HfSnO4 in I41/a (at 8 GPa) was studied in PBEsol, where its mean atomic volume equals 10.8 Å3/atom.

Within PET-MAD-S 1.6+D3(BJ) (machine-learned potential), In5GaN6 in P-4m2 is found to have a mean atomic volume of 14.7 Å3/atom.

Within PBEsol, NbWCN in Pmma (-1.5% biaxial strain in the (001) plane) is found to have a mean atomic volume of 10.1 Å3/atom.

SnSi6C7 in R3m (+1% biaxial strain in the (0001) plane) was studied in PET-OMat-S (machine-learned potential), where its mean atomic volume equals 11.5 Å3/atom.

Within Tersoff (force field), zinc-blende Si0.5Ge0.5 in F-43m (+0.75% biaxial strain in the (001) plane) is found to have a mean atomic volume of 21.5 Å3/atom.

Within r2SCAN, zinc-blende CdSe in F-43m is found to have a mean atomic volume of 29.0 Å3/atom. Measurements on CdSe (P63mc) find a volume of 28.05 Å³/atom (diffraction).

rock-salt gallium arsenide in Fm-3m was studied in GFN1-xTB (tight binding), where its mean atomic volume equals 19.6 Å3/atom. In experiments on GaAs (F-43m), the volume is 22.59 Å³/atom (diffraction).

Within r2SCAN, Ag4Bi in Ccce is found to have a mean atomic volume of 21.4 Å3/atom.